{"formula": "CrGa3", "sg": "I4/mmm, tetragonal", "xc": "PET-OMat-S (machine-learned potential)", "remark": "not the ground state", "incompressibility [GPa]": 76}
{"formula": "Ga2In4AsSb5", "sg": "Pmm2, orthorhombic", "xc": "DFT-r2SCAN", "incompressibility [GPa]": 47}
{"formula": "MgScCuZn", "sg": "P-43m, cubic", "xc": "PET-MAD-S 1.6 (machine-learned potential)", "incompressibility [GPa]": 65}
{"formula": "γ-CsPbI3", "xc": "DFT-PBEsol", "incompressibility [GPa]": 13, "expt.": "bulk modulus = 14 GPa (powder, synchrotron XRD in a diamond anvil cell)"}
{"formula": "SrCaCo8Sn4", "sg": "I422, tetragonal", "xc": "SevenNet-0 (machine-learned potential)", "incompressibility [GPa]": 82}
{"formula": "Fe9Co2Pd", "sg": "P4/mmm", "xc": "SevenNet-0 (machine-learned potential)", "incompressibility [GPa]": 240}
{"formula": "Li3NbS3Se", "sg": "R3m", "xc": "PET-OMat-S (machine-learned potential)", "incompressibility [GPa]": 11}
{"formula": "K4MgAsP", "sg": "R3m, rhombohedral", "xc": "PET-OMat-S (machine-learned potential)", "incompressibility [GPa]": 15}
{"formula": "RbCrS2", "sg": "C2/c, monoclinic", "xc": "PET-OMat-S (machine-learned potential)", "remark": "doubtful: it relaxed to a cell whose proportions differ from the given one's by over 8%", "incompressibility [GPa]": 21}
{"formula": "NbNi7", "sg": "Fm-3m", "xc": "SevenNet-0 (machine-learned potential)", "incompressibility [GPa]": 215}
{"formula": "NiSb2O6", "sg": "Cmmm, orthorhombic", "xc": "SevenNet-0 (machine-learned potential)", "incompressibility [GPa]": 154}
{"formula": "MoRu2Zn", "sg": "Fm-3m", "xc": "DFT-PBEsol", "incompressibility [GPa]": 270}
{"formula": "NaLiCoS2", "sg": "Cm, monoclinic", "xc": "PET-OMat-S (machine-learned potential)", "incompressibility [GPa]": 39}
{"formula": "CO2-III", "xc": "PBEsol+D3", "incompressibility [GPa]": 13, "expt.": "CO2 (I, Pa-3): bulk modulus = 6.1 GPa"}
{"formula": "Fe7Pd", "sg": "I4/mmm, tetragonal", "xc": "DFT-PBEsol", "incompressibility [GPa]": 177}
{"formula": "ScAg2SbS4", "sg": "P2/m", "xc": "PET-MAD-S 1.6+D3(BJ) (machine-learned potential)", "incompressibility [GPa]": 72}